HSE06 run on SnWS2Se2, sheet finished: calculated band gap Eg = 0.00 eV
PBE run on In₅GaSbPAs₄ (Pm, no. 6) finished: unit-cell parameter a = 7.552 Å, b = 4.339 Å, lattice constant c = 10.68 Å, mass density = 5.204 g/cm³, average nearest-neighbour interatomic distance = 2.621 Å, β (conventional cell) = 90.11 °
PBE run on La₂MnVO₆ (P4/mmm, no. 123) finished: density of states within about 0.2 eV of the Fermi energy = 0.423 states/eV per atom, electron spin polarization in an energy window around EF = 28.92 %, maximum atom-resolved spin moment = 2.867 μB
PBEsol run on Pb (Im3̄m, no. 229) (remark: doubtful: the cell is unstable against strain in DFT) finished: single-crystal elastic constant C11 = 33.13 GPa, single-crystal elastic constant C12 = 55.24 GPa, single-crystal elastic constant C44 = 21.36 GPa
optB88-vdW run on TiTa₃C₄ (Pmmm, no. 47), same cell size and shape as ZrTa₃C₄ (remark: doubtful: the k-mesh, or the interpolation on it, may be too coarse) finished: electronic density of states at the Fermi level N(EF) = 0.377 states/eV per atom
PBE run on In₂GaAlSe₆ (P6̄m2, no. 187) (remark: without LO-TO splitting) finished: highest phonon wavenumber at q = 0 (without LO–TO splitting) = 330 cm^-1
PBEsol run on Ge₂N₂O (Cmc2₁, no. 36) finished: volume per atom = 13.8 Å³ per atom; vs measured: volume = 13.68 Å³/atom (diffraction)
PBEsol run on hexagonal Co2Ge (P63/mmc) finished: density of states within about 0.2 eV of the Fermi energy = 1.060 states/eV per atom